formula	symmetry	case	theory	remark	result	lab value
TaNbN	P31m	-	r2SCAN	-	shear modulus 148.9 GPa; E-modulus 381 GPa	-
zirconia	I41/acd	-	r2SCAN	-	ΔE_f -3.69 eV atom⁻¹	ZrO2 (phase not stated): formation enthalpy -1100 kJ/mol (298 K)
thallium cobalt trichloride	Pnma	-	r²SCAN+U	-	cell volume per atom 23.5 A^3/atom	-
LaNiH8	P63/mmc	-	r2SCAN	-	total magnetic moment per atom 0.00 μB per atom	-
PdBi	P21/c	-	r2SCAN	-	calculated density 11.83 g/cc; atomization energy per atom 3.38 eV atom⁻¹; electronic DOS g(E_F) 0.48 per eV per atom	PdBi (sobolevskite, P63/mmc): density 11.88 g/cm³ (X-ray density)
Ta2NiCSe	R-3m	-	r²SCAN+rVV10	-	calculated density 11.35 g/cc; energy above the convex hull of competing phases 192 meV atom⁻¹; atomization energy per atom 6.93 eV atom⁻¹; electronic DOS g(E_F) 0.31 per eV per atom	-
Ca2EuPd4As4	Pmmm	-	r2SCAN	-	max. atomic moment 6.74 μ_B; volume magnetization μ_0M 0.00 T; modulus of the electron spin polarization P(E_F) 0.0 %; FM stabilisation energy against the most favourable competing order -7 meV per magnetic atom	-
sodium zinc antimonide	P4/nmm	-	r2SCAN	-	ΔE_f -0.41 eV atom⁻¹	-
CoAlSb2Se6	P21/m	-	r²SCAN+rVV10	-	calculated density 5.87 g/cc; energy above the convex hull of competing phases 21 meV atom⁻¹; atomization energy per atom 3.52 eV atom⁻¹	-
Cs2TlAgF6	Fm-3m	-	r²SCAN+rVV10	-	shear modulus 17 GPa; E-modulus 46 GPa	-
CsRbS	P4/nmm	-	r²SCAN+rVV10	-	total magnetic moment per atom 0.00 μB per atom	-
Na4MgCo2O7	C2	-	r²SCAN+U	-	max. atomic moment 2.95 μ_B; volume magnetization μ_0M 0.00 T; FM stabilisation energy against the most favourable competing order -92 meV per magnetic atom	-
Fe7Sn	Im-3m	transition: Curie	LDA force theorem	-	Curie–Weiss temperature from the magnetic force theorem 1672 K; width of the magnon spectrum from force-theorem calculations 701 meV; D_sw (magnetic force theorem) 289 meV Å²	-
K2Mg5Pb3	I4/mmm	-	r2SCAN	-	cell volume per atom 29.8 A^3/atom	-
CoGaS3	Cmc21	-	HSE06	-	calculated direct gap E_g^dir 1.76 eV	-
KLi2Bi	Fm-3m	-	r2SCAN	-	calculated electronic band gap 1.26 eV	-
Mg3Sc2Si3O12	I-42d	-	r2SCAN	-	ΔE_f -3.25 eV atom⁻¹	-
CrTiN2	R-3m	-	r2SCAN	-	total magnetic moment per atom 0.51 μB per atom	-
LaCuOSe	P4/nmm	-	HSE06	-	total magnetic moment per atom 0.00 μB per atom	-
Ac4BiO4Br	P4/mmm	-	r²SCANh	-	calculated density 8.40 g/cc; energy above the convex hull of competing phases 72 meV atom⁻¹	-
CsBi2BS5	P21/m	-	HSE06	-	calculated electronic band gap 2.46 eV	-
L10 PtZn	P4/mmm	-	r2SCAN	-	cell volume per atom 14.2 A^3/atom	volume 14.40 Å³/atom (diffraction)
actinium oxybromide	P4/nmm	-	r2SCAN	-	calculated density 7.61 g/cc; energy above the convex hull of competing phases -189 meV atom⁻¹; atomization energy per atom 5.87 eV atom⁻¹	density 7.89 g/cm³ (tetragonal)
PbSb2O6-type calcium metaantimonate	P-31m	-	diffusion Monte Carlo on cohesion (with LDA's fixed nodes, against r²SCAN+rVV10)	-	change in cohesive energy on going from DFT to diffusion QMC -0.07 eV atom⁻¹	-
CsHoTe2	I-42d	-	PBE	4f moments left out	total magnetic moment per atom 0.00 μB per atom	-
H3SCl	R3m	-	r²SCAN+D4	-	calculated density 1.73 g/cc; energy above the convex hull of competing phases -7 meV atom⁻¹	-
Hf2N2Te	I4/mmm	-	HSE06	-	calculated direct gap E_g^dir 1.86 eV	-
Nb5B12	R-3m	non-spin-polarized	r2SCAN	-	calculated electronic band gap 0.00 eV	-
RbGaF4	P4/mbm	-	HSEsol	-	total magnetic moment per atom 0.00 μB per atom	-
Rb2MnCl4	I4/mmm	-	r²SCAN+U+rVV10 fit to orders	-	spin-wave bandwidth (total-energy mapping method) 13 meV; Curie-Weiss temperature from energy mapping -135 K; spin-wave velocity (total-energy mapping) 6.8 km s⁻¹	-
lithium boron nitride	C2/m	face: (0 1 0)	a learned potential, on slabs that it relaxed and DFT didn't	-	mean surface energy γ of the equilibrium morphology (slabs relaxed by ML force field, not by DFT) 0.80 J m⁻²; relative area of the predominant {hkl} family on the equilibrium crystal shape (ECS), from MLIP-optimized slabs without DFT reoptimization 44 %; equilibrium crystal shape (ECS) flatness (slabs relaxed by ML potential, not DFT) 1.13; elongation of the equilibrium crystal shape from slabs relaxed with a machine-learned potential rather than DFT 1.35; Wulff particle sphericity Ψ (surface slabs relaxed by a machine-learning force field, not DFT) 0.90; area fraction of {010} facets in the Wulff shape (MLIP-relaxed slabs, no DFT relaxation) 9 %	-
ilmenite-type NiMnO3	-	-	HSE06	-	calculated electronic band gap 3.28 eV	NiMnO3 (rhombohedral, R-3): band gap 2.2 eV (nanostructure, UV-visible absorption)